Ti3In2Se6 (space group #12), (0 1 0) face, 5.3 Å thin film / HSE06 / calculated direct band gap: 0.934 eV
Sr2SnO4 (space group #138), rhenium substitutional on strontium, 1 out of 8 / HSE06 / calculated widest DOS gap near the Fermi level E_F: 1.686 eV / calculated gap between the highest occupied and lowest unoccupied levels: 1.686 eV / net μ_spin per cell: 3 μ_B [expt.: undoped Sr2SnO4 (Cmce): optical gap = 4.6 eV (roughly, at an unstated temperature, by optical absorption)]